Simulation summary

formula & symmetry & system & measured & functional & result \\
\hline
L12 Mn₃Ge & - & - & - & DFT (PBE) & volume 12.7 Å³/atom \\
Li2SmCd6 & P6/mmm & - & - & a learned potential, on a structure that the potential relaxed and DFT didn't & volume by a learned potential, on a structure that it relaxed and DFT didn't 21.90 Å³ per atom; formation energy by a learned potential, on a structure that it relaxed and DFT didn't -0.191 eV per atom; energy above rivals by a learned potential, on a structure that it relaxed and DFT didn't 76 meV per atom \\
Rb₃PO₄ & I4̄2m, No. 121 & - & - & DFT (r2SCAN) & calculated band gap 3.93 eV \\
La₄CuMn₃O₁₂ (lanthanum copper manganese oxide) & P1̄, No. 2 & - & - & PBE+U & magnetic moment 0.50 μB/atom \\
intermetallic CaAu₄Zn₂ & I4/mmm, No. 139 & - & - & DFT (r2SCAN) & density 12.46 g/cm³; energy above competing phases -4 meV/atom; cohesive energy 3.17 eV/atom; states at Fermi level 0.29 per eV per atom \\
PaUTiO₆ (protactinium uranium titanium oxide) & Pc, No. 7 & - & - & DFT (PBE) & density 8.95 g/cm³; energy above competing phases 31 meV/atom; cohesive energy 7.40 eV/atom; states at Fermi level 0.84 per eV per atom \\
Na2ThF6 & P321 & - & - & r2SCAN+rVV10 & magnetic moment 0.00 μB/atom \\
CsMoTeO6 & Imma & - & - & DFT (PBE) & volume 16.2 Å³/atom \\
SnP₃ (tin phosphide) & R3̄m, No. 166 & - & volume = 20.65 Å³/atom (diffraction) & DFT (PBE) & volume 21.7 Å³/atom \\
Mn2F7 & C2 & - & - & r2SCAN+rVV10 & magnetic moment 0.00 μB/atom \\
intermetallic YNiAl₄ & Cmcm, No. 63 & - & - & DFT (PBE) & density 4.08 g/cm³; energy above competing phases -12 meV/atom; cohesive energy 4.34 eV/atom; states at Fermi level 0.35 per eV per atom \\
Mg₂BeF₆ (magnesium beryllium fluoride) & P2₁, No. 4 & - & - & DFT (PBE) & volume 11.2 Å³/atom \\
Re2Ru5B13 & P-6m2 & - & - & DFT (r2SCAN) & magnetic moment 0.00 μB/atom \\
intermetallic CaZnIn & P6₃/mmc, No. 194 & - & - & DFT (r2SCAN) & shear modulus 36.2 GPa; Young's modulus 86 GPa \\
Cs₂Mn₃Se₄ (cesium manganese selenide) & Ibam, No. 72 & - & - & DFT (r2SCAN) & largest atomic moment 4.25 μB; magnetisation 0.00 T; lead of parallel spins over the best other order -227 meV per magnetic atom \\
cubic PbMn₇O₁₂ & - & - & - & DFT (r2SCAN) & volume 10.2 Å³/atom \\
LiCuAl2 & Cmcm & - & - & DFT (PBE) & volume 15.9 Å³/atom \\
RhAsS & P213 & - & RhAsS (phase not stated): band gap = 1.2 eV & an optimally tuned hybrid with spin-orbit coupling & calculated band gap 1.53 eV \\
Y₄BiO₄Cl & Cmmm, No. 65 & - & - & r2SCAN+rVV10 & magnetic moment 0.00 μB/atom \\
intermetallic Sc₂Ga₃ & P4/m, No. 83 & - & - & DFT (r2SCAN) & bulk modulus 77 GPa \\
MnB₂O₄ & I4̄, No. 82 & start: HSE06 & - & G₀W₀@HSE06 & band gap by G0W0 from HSE06 7.66 eV; least direct gap within one spin by G0W0 from HSE06 8.32 eV; splitting of the conduction edge between the spins by G0W0 from HSE06 0.00 eV; splitting of the valence edge between the spins by G0W0 from HSE06 0.00 eV \\
Ba₂ZrSnO₆ (barium zirconium tin oxide) & P4/mmm, No. 123 & - & - & HSEsol & magnetic moment 0.00 μB/atom \\
SbSBr & R3̄m, No. 166 & - & SbSBr (Pnma): band gap = 2.2 eV (single crystal, photoconductivity spectrum) & hybrid DFT (HSE06) & calculated band gap 1.46 eV \\
LiAgF₆ (lithium silver fluoride) & R3̄, No. 148 & - & - & DFT (LDA) & density 4.39 g/cm³ \\